compound	symmetry	case	functional	volume [Å³ per atom]	experimental value
trigonal Hf3S4Te2	P-3m1	-	LDA	23.0	-
monoclinic AlGa3SnAs2Se	Cm	-	HSE	25.0	-
BeS	P-3m1	-	rev-vdW-DF2	15.7	-
tetragonal TlInTe2	I4/mcm	at 3 GPa	HSE	30.5	TlInTe2 (I4/mcm) at ambient pressure: volume 32.28 Å³/atom (diffraction)
CuIn	P63/mmc	+1.5% uniaxial strain along [1-100]	LDA	17.8	-
monoclinic Cd2BeZnS3Se	Pm	-	r²SCAN	21.6	-
trigonal InGeO3	P-31m	-	rVV10	15.3	-
stannite copper zinc germanium selenide	-	-	GGA-PBEsol	21.4	volume 21.73 Å³/atom (diffraction)
phi-AgIn2	-	-	PET-MAD-S 1.6 (machine-learned potential)	22.5	volume 22.17 Å³/atom (diffraction)
rhombohedral SrLaSbS	R3m	-	r2SCAN+SOC	31.9	-
hexagonal InGaAlN3	P6_3mc	-	GGA-PBEsol	12.4	-
tetragonal YScIn2N4	P4/mmm	+1.2% isotropic strain within the (001) plane	MS-PBEl	13.4	-